## NbSe$_{2}$Cl$_{2}$ (P$\bar{1}$, No. 2), Mo on the Nb site (Mo$_{\mathrm{Nb}}$), 1/6 substitution
TPSSh results
computed widest gap near the Fermi level: 1.694 eV
computed gap between filled and empty levels: 1.694 eV
net spin moment of the cell: 1 μB
largest spin moment on one atom: 0.935 μB

## La2TaNbO8 (P2)
evGW@r2SCAN results
computed widest gap near the Fermi level: 6.129 eV
computed gap between filled and empty levels: 6.129 eV

## Na$_{2}$GeHfSe$_{4}$ (P2/m, No. 10), neutral antisite Hf on the Na sublattice (Hf$_{\mathrm{Na}}$) (site 1 of 2), calculated in a cell of 32 atoms
HSE results
computed widest gap near the Fermi level: 1.218 eV
computed gap between filled and empty levels: 0.000 eV

## Ga2Se2Te (I41md), Al substituting for Ga, 12.5% Al
PBEsol+D3 results
computed widest gap near the Fermi level: 1.727 eV
computed gap between filled and empty levels: 1.727 eV

## Hf$_{2}$ZrSiC$_{4}$ (P3m1, No. 156), In on the Si site (In$_{\mathrm{Si}}$), 1/4 substitution
optB86b-vdW results
computed widest gap near the Fermi level: 1.091 eV
computed gap between filled and empty levels: 0.000 eV

## Mg$_{2}$GeO$_{4}$ (Pbam, No. 55), neutral native O interstitial (O$_{\mathrm{i}}$), calculated in a cell of 28 atoms
r2SCAN+D3(BJ) results
computed widest gap near the Fermi level: 3.868 eV
computed gap between filled and empty levels: 3.868 eV
experimental value: Mg2GeO4 (spinel, Fd-3m): optical gap 5.1 eV (film, spectroscopic ellipsometry)

## Sr$_{2}$Ta$_{2}$O$_{7}$ (Cmcm, No. 63)
HSE results
computed widest gap near the Fermi level: 4.462 eV
computed gap between filled and empty levels: 4.462 eV
experimental value: band gap 4.6 eV (powder)

## Rb$_{2}$CaMgBi$_{2}$ (P$\bar{4}$m2, No. 115), neutral antisite Ca on the Rb sublattice (Ca$_{\mathrm{Rb}}$), calculated in a cell of 24 atoms
HSE results
computed widest gap near the Fermi level: 0.743 eV
computed gap between filled and empty levels: 0.000 eV

## Mg$_{2}$Cd$_{3}$Te$_{5}$ (Cm, No. 8)
r2SCAN50 results
computed widest gap near the Fermi level: 4.507 eV
computed gap between filled and empty levels: 4.507 eV
experimental value: Cd0.6Mg0.4Te (alloy, F-43m): band gap 2.35 eV (film, 5 K)

## Cd$_{4}$Hg$_{3}$SeTe$_{6}$ (P1, No. 1), neutral Te vacancy (V$_{\mathrm{Te}}$) (site 3 of 6), calculated in a cell of 28 atoms
evGW0@r2SCAN results
computed widest gap near the Fermi level: 1.318 eV
computed gap between filled and empty levels: 1.318 eV

## melilite-type Ba$_{2}$CoSi$_{2}$O$_{7}$, Ni on the Co site (Ni$_{\mathrm{Co}}$), 1/4 substitution
HSE results
remark: doubtful: the run may have ended in a false, metastable or unconverged electronic or spin state
computed widest gap near the Fermi level: 3.110 eV
computed gap between filled and empty levels: 3.110 eV
net spin moment of the cell: 9 μB

## antiperovskite Ca$_{3}$SnO, S on the Sn site (S$_{\mathrm{Sn}}$), 1/7 substitution
HSE results
computed widest gap near the Fermi level: 0.554 eV
computed gap between filled and empty levels: 0.000 eV